First-principles data

Crystal & Space group & Functional & Mean atomic volume [Å³ per atom] & experimental value \\
\hline
Ti$_{3}$Au intermetallic & P4/mmm & PET-OMAD-S (machine-learned potential) & 16 & Ti3Au (Pm-3m): volume 17.83 Å³/atom (diffraction) \\
SrPd2Sn2 & I4/mmm & r2SCAN+SOC & 24 & - \\